{"formula": "SnPdNiAu", "sg": "P3m1", "xc": "revPBE", "mean Fermi velocity ⟨vF⟩ [10⁵ m/s]": 3.693}
{"formula": "ordered W0.5Mo0.5Ru3", "sg": "P-6m2", "case": "on the lattice of WMoCo6", "xc": "DFT-PBEsol", "electronic DOS in a window of about ±0.2 eV centered on the Fermi energy [states/eV per atom]": 0.737}
{"formula": "WSiC2", "sg": "P63mc", "case": "+3% biaxial strain in the (0001) plane, other dimensions held", "xc": "PET-OMat-S (machine-learned potential)", "remark": "without LO-TO splitting", "highest Γ-point phonon frequency [1/cm]": 689}
{"formula": "GeBiSb3Te7", "sg": "P3m1", "case": "-1.5% biaxial strain in the (0001) plane", "xc": "PBE0@PBE", "remark": "doubtful: the step to a band edge, which was taken from another method's bands, may not hold here", "theoretical Eg [eV]": 1.19}
{"formula": "Co4B3", "sg": "C2/c", "xc": "PET-OMat-S (machine-learned potential)", "ΔEf [eV per atom]": -0.27}
{"formula": "Al2ScInO6", "sg": "I-42m", "case": "on the lattice of YScAl2O6", "xc": "DFT-PBEsol", "mean nearest-neighbour distance [Å]": 1.934, "average In-site bond length (8 nearest neighbors) [Å]": 2.400}
{"formula": "h-BN", "xc": "DFT (LDA)", "C33 [GPa]": 29.63, "C44 [GPa]": 4.33, "experiment": "C33 = 27.6 GPa (hexagonal layered, Brillouin scattering), C44 = 7.7 GPa (hexagonal layered, inelastic x-ray scattering)"}
{"formula": "AuZnH2", "sg": "P4/mmm", "xc": "DFT-r2SCAN", "electronic DOS in a window of about ±0.2 eV centered on the Fermi energy [states/eV per atom]": 0.129}
{"formula": "Nb2CPb", "sg": "P63/mmc", "xc": "DFT-r2SCAN", "remark": "without LO-TO splitting", "highest Γ-point phonon frequency [1/cm]": 618}
{"formula": "In3GaTeSe3", "sg": "P3m1", "xc": "DFT-r2SCAN", "directionally averaged hole effective mass (harmonic mean) [m_e]": 0.190}
{"formula": "AlTiO3", "sg": "P63/mmc", "xc": "DFT-PBE", "remark": "doubtful: the average over energy may be far from the value at the Fermi level itself, and can even change the other way", "electronic DOS in a window of about ±0.2 eV centered on the Fermi energy [states/eV per atom]": 0.388}
{"formula": "AgRbS", "sg": "I4/mmm", "xc": "DFT-PBE", "conduction-band effective mass [m_e]": 0.48}
{"formula": "LiLaOS", "sg": "P4/nmm", "xc": "DFT-PBEsol", "ΔEf [eV per atom]": -2.53}
{"formula": "ordered MgTi0.5Zr0.5O3", "sg": "R3", "xc": "MACE-MPA-0 (machine-learned potential)", "G_VRH [GPa]": 75.37, "polycrystalline Young's modulus (Hill) [GPa]": 192.8, "C11 [GPa]": 282.5, "C12 [GPa]": 123.5, "C13 [GPa]": 75.58, "C33 [GPa]": 219.3}
{"formula": "Al4Ni15Ti", "sg": "P4/mmm", "case": "-0.75% biaxial strain in the (110) plane", "xc": "DFT-PBEsol", "cell parameter a [Å]": 3.528, "lattice parameter c [Å]": 17.43, "mass per unit volume [g cm⁻³]": 7.933, "mean nearest-neighbour distance [Å]": 2.472, "shortest Al–neighbor distance in the first coordination shell [Å]": 2.465, "longest center-to-vertex distance in the Al coordination polyhedron [Å]": 2.511}
{"formula": "VNbN2", "sg": "P-6m2", "xc": "LAK", "remark": "doubtful", "electronic DOS in a window of about ±0.2 eV centered on the Fermi energy [states/eV per atom]": 0.083}